Calculated properties

| Formula | Space group | Case | experiment | Theory | Remark | Result |
|---|---|---|---|---|---|---|
| Ga2TeSe | P-3m1 | - | GaTe0.5Se0.5 (alloy, monoclinic, C2/m): band gap = 1.8 eV (nanostructure, photoluminescence) | PBE0@PBE | - | calculated band gap 1.68 eV |
| Hf3O8(0 1 0) | Cmmm | 11.2 Å thin film | - | DFT-PBE | - | mean nearest-neighbour (NN) spacing 2.047 angstrom; separation of the film's two opposite outermost atomic planes 10.37 angstrom; shortest interatomic distance 1.969 angstrom |
| CsKAgInBr6 | F-43m | - | - | DFT-r2SCAN | doubtful: the cell and its end members may not have kept one structure | formation energy referenced to the Fm-3m phases of Cs2AgInBr6 and K2AgInBr6 0.785 meV per atom |
| MnPt2Ni9 | P2/m | Ag substituting for Pt, 1 in 4 | - | DFT-PBEsol | - | substitution energy 1.04 eV |
| As2Te3 | C2/m | neutral missing tellurium atom (site 2 of 3), As-rich environment, 30 atoms per supercell | - | DFT (LDA) | doubtful: it includes the strain energy of another functional's geometry | formation energy 1.18 eV |
| AlCl3 | C2/m | isolated sheet, 2-layer | - | DFT-HSE06 | - | ionisation energy 8.82 eV |
| 3R-MoSe2 | - | isolated sheet, 4-layer | - | PBE+D3(BJ) | doubtful | ionisation energy 4.76 eV |
| Ge(0 0 1) | - | hydrogen-terminated film, 8.6 Å thick | - | DFT-PBEsol | - | ionisation energy 4.82 eV |